Computed values

We ran RPBE+D3 on NaS2 (space group P-3m1) and found that its energy of formation is 0.17 eV/atom. As measured, Na2S4 (tetragonal) has a formation enthalpy of -411 kJ/mol (298 K).
When TiCo (space group Pm-3m) is calculated with GGA-PBE (remark: not the ground state), the energy of formation is -0.40 eV/atom. When it is measured, the formation enthalpy is -82.6 kJ/mol (298 K, direct synthesis calorimetry).
When Ba2Pd4PAs3 (space group P4mm) is calculated with PET-OMat-S (machine-learned potential), the energy of formation is -0.76 eV/atom.
We ran revPBE on ScGaAl2N4 (space group Pm) (remark: doubtful: it includes the strain energy of another functional's geometry) and found that its energy of formation is -0.97 eV/atom.
When Al8Te3Se2S3 (space group P4mm) is calculated with SevenNet-0 (machine-learned potential) (remark: doubtful: it relaxed to a cell whose proportions differ from the given one's by over 8%), the energy of formation is -0.19 eV/atom.
We ran GGA-PBE on silica (space group I41/amd) and found that its energy of formation is -2.57 eV/atom. In the lab, SiO2 (low-quartz, P3121) shows a formation enthalpy of -910.6 kJ/mol (298 K).
We ran SevenNet-l3i5 (machine-learned potential) on InGa2ScN4 (space group P-42m) and found that its energy of formation is -0.60 eV/atom.
We ran GGA-PBE on B1 indium nitride (initial space group Cmcm) and found that its energy of formation is 0.30 eV/atom. When InN (wurtzite, P63mc) is measured, the formation enthalpy is -21 kJ/mol (298 K).
When Hf3Nb4C3N4 (space group Cm) is calculated with GGA-PBEsol, the energy of formation is -1.26 eV/atom.
When Zr4AlN3 (space group P63/mmc) is calculated with GGA-PBE, the energy of formation is -1.45 eV/atom.
When Sr2SnTiO6 (space group P4/mmm) is calculated with GGA-PBEsol, the energy of formation is -2.79 eV/atom.
When a nanosheet of GeInSbTe4 is calculated with LAK (remark: doubtful: it includes the strain energy of another functional's geometry), the energy of formation is -0.09 eV/atom.
We ran MACE-MPA-0 (machine-learned potential) on ordered Zr0.5Hf0.5O2 (space group P4/mmm) and found that its energy of formation is -3.55 eV/atom.
We ran PET-OMAD-S (machine-learned potential) on TaReSe4 (space group P2/m) (remark: doubtful: it includes the strain energy of another functional's geometry) and found that its energy of formation is -0.47 eV/atom.
When Ti3NiSi8 (space group Pm-3m) is calculated with LDA, the energy of formation is -0.19 eV/atom.
We ran GGA-PBEsol on Cr6C5 (space group C2/m) and found that its energy of formation is -0.07 eV/atom.
When Pb3C2Ge (space group P3m1) is calculated with rev-vdW-DF2, the energy of formation is 1.17 eV/atom.
We ran GGA-PBE on Ti2V2Pt4Al7 (space group I4/mmm) and found that its energy of formation is -0.56 eV/atom.
When CuPH4 (space group Cmmm) is calculated with LDA, the energy of formation is 0.27 eV/atom.
We ran TPSS on PdAuSn8 (space group C222) (remark: doubtful: it includes the strain energy of another functional's geometry) and found that its energy of formation is -0.21 eV/atom.
We ran PBE+U on NaLi3V2F12 (space group P1) and found that its energy of formation is -3.15 eV/atom.
We ran RPBE on Ba2SrTi3O9 (space group Amm2) (remark: doubtful: it includes the strain energy of another functional's geometry) and found that its energy of formation is -2.90 eV/atom.
When NbTa2Ge2Si4 (space group C2) is calculated with r²SCAN (remark: doubtful: it includes the strain energy of another functional's geometry), the energy of formation is -0.37 eV/atom.
When HgCuAl2O4 (space group P-6m2) is calculated with GGA-PBE, the energy of formation is -1.94 eV/atom.
We ran GGA-PBE on BST50 (space group Amm2) and found that its energy of formation is -3.11 eV/atom.
When TiFe (space group Pm-3m) is calculated with SevenNet-0 (machine-learned potential), the energy of formation is -0.48 eV/atom. When it is measured, the formation enthalpy is -45 kJ/mol (at 298 K, by solution calorimetry).
When ordered Ta0.5Nb0.5Re (space group C2/m) is calculated with GGA-PBE (remark: doubtful: it includes the strain energy of another functional's geometry), the energy of formation is -0.16 eV/atom.
We ran GGA-PBE on Bi2GaTlO6 (space group P-6m2) (remark: doubtful: it includes the strain energy of another functional's geometry) and found that its energy of formation is -1.09 eV/atom.
We ran GGA-PBE on BaCaTi2O6 (space group Pmm2) and found that its energy of formation is -3.07 eV/atom.
We ran PET-OMat-S+D3(BJ) (machine-learned potential) on AlBNAs (space group P-6m2) and found that its energy of formation is -0.17 eV/atom.
When zinc germanium arsenide (space group P-4m2) is calculated with SevenNet-0 (machine-learned potential), the energy of formation is -0.17 eV/atom. As measured, ZnGeAs2 (I-42d) has a formation enthalpy of -0.19 eV/atom.
We ran PET-MAD-S 1.6 (machine-learned potential) on MgZn5S3Se3 (space group P3m1) and found that its energy of formation is -1.04 eV/atom.